DFT results

When In4AlPAs4 (Imm2) is calculated with PBEsol, the bulk modulus B_0 is 61 GPa. We ran MACE-MPA-0 (machine-learned potential) on LaY2RhPd2Ge3 (Amm2) and found that its bulk modulus B_0 is 87 GPa. We ran r2SCAN on Ni4BPb (P4/mmm) and found that its electronic density of states near the Fermi level (within about 0.2 eV) is 0.586 states/eV per atom, its Voigt–Reuss–Hill shear modulus is 47.16 GPa, its polycrystalline Young's modulus (Hill) is 128.5 GPa, its elastic stiffness c11 is 212.8 GPa, its elastic stiffness c12 is 174.4 GPa and its elastic stiffness c13 is 95.69 GPa. We ran MACE-MPA-0 (machine-learned potential) on Sc2FeCo3 (R-3m) (-0.8% biaxial strain in the (0001) plane) and found that its cell volume per atom is 13.8 Å^3/atom. We ran MACE-MPA-0 (machine-learned potential) on monoclinic Mg₂PbGeO₄ (Cm) (remark: doubtful: it relaxed to a cell whose proportions differ from the given one's by over 8%) and found that its formation energy per atom is -1.78 eV/atom. We ran SevenNet-0 (machine-learned potential) on monoclinic La₄AgO₇ (C2/m) and found that its formation energy per atom is -2.92 eV/atom. When tetragonal AuCd₂InS₄ (I4̄2m) is calculated with r2SCAN, the cell volume per atom is 24.8 Å^3/atom. We ran PBEsol on tetragonal Hf₄FeZn₃ (P4/mmm) (alternating spin-up and spin-down (001) planes) and found that its net magnetization is 0.00 μB/atom. We ran PBEsol on monoclinic In₄PAsBiSb (Pm) and found that its formation energy per atom is -0.05 eV/atom. We ran HSE06 on trigonal In₂Al₄As₅Sb (P3m1) (at 4 GPa) and found that its calculated band gap is 1.31 eV. We ran LAK on MoCo4Al5 (P4/mmm) (-3% biaxial strain in the (100) plane) and found that its calculated band gap is 0.00 eV. We ran M06 on monoclinic Sr₂LaTaO₆ (C2/m) and found that its calculated smallest valence-to-conduction band gap at the same k-point is 6.215 eV. We ran PBEsol on monoclinic Ag₃Rh₃Ni₆Al₄ (Cm) and found that its cell volume per atom is 12.9 Å^3/atom. We ran PBEsol on monoclinic Li₂Sn₃PbTe₆ (C2/m) and found that its cell volume per atom is 28.7 Å^3/atom. When Ti4S6SeTe (P3m1) is calculated with r2SCAN+rVV10, the formation energy per atom is -1.46 eV/atom. When zinc-blende beryllium sulphide (+2% (001) biaxial strain, out-of-plane dimension fixed) is calculated with RS-DDH, the calculated smallest valence-to-conduction band gap at the same k-point is 6.920 eV. When orthorhombic TaNb₅Mo₆ (Immm) (+3% (100) biaxial strain, out-of-plane dimension fixed) is calculated with SevenNet-0 (machine-learned potential), the E_strain is 42.01 meV per atom and the mean in-plane stress σ_∥ (positive = tensile) is 12.19 GPa. When rhombohedral BaGe₇P₁₂ (R3̄) is calculated with MACE-MPA-0 (machine-learned potential), the cell volume per atom is 21.7 Å^3/atom. We ran r2SCANh on tetragonal SrMnBi₂ (I4̄m2) (at 6 GPa) and found that its cell volume per atom is 27.1 Å^3/atom. As measured, SrMnBi2 (I4/mmm) at ambient pressure has a volume of 30.32 Å³/atom (diffraction). When GdSn3 (P4/mmm) (-1% uniaxial strain along [110]) is calculated with r2SCAN, the cell volume per atom is 25.9 Å^3/atom. As measured, unstrained GdSn3 (Pm-3m) has a volume of 25.46 Å³/atom (diffraction). When orthorhombic RuCo₂NiIrAl₅ (Amm2) is calculated with PBEsol+DMFT, the calculated band gap is 0.00 eV. We ran PBEsol on monoclinic InCoGaF₆ (C2) and found that its bulk modulus B_0 is 40 GPa. We ran r2SCAN on orthorhombic ZrTi₂N (Cmmm) and found that its formation energy per atom is -1.13 eV/atom. When Na3LuCl6 (R-3) is calculated with PET-OMAD-S+D3(BJ) (machine-learned potential), the cell volume per atom is 24.4 Å^3/atom.